DFT (PBE) run on Sn2Hf3S8 in R-3m finished: atomic volume = 26.4 A^3/atom
r2SCAN+rVV10 run on CuRb3O2I in Fmmm finished: atomic volume = 26.5 A^3/atom
r2SCAN meta-GGA run on NpP2 in I4mm finished: atomic volume = 19.9 A^3/atom
DFT (PBE) run on NiZrGe in P63mc finished: atomic volume = 16.1 A^3/atom
r2SCAN meta-GGA run on NpLi6O6 in R-3m finished: atomic volume = 11.3 A^3/atom
r2SCAN+U run on ReNiF6 in I4/m finished: atomic volume = 14.4 A^3/atom
r2SCAN meta-GGA run on TaCsB2O6 in Amm2 finished: atomic volume = 14.6 A^3/atom; vs lab value: TaCsB2O6 (Pmn21): volume = 14.41 Å³/atom (diffraction)
r2SCAN+rVV10 run on CsTl4F5 in P-1 finished: atomic volume = 22.0 A^3/atom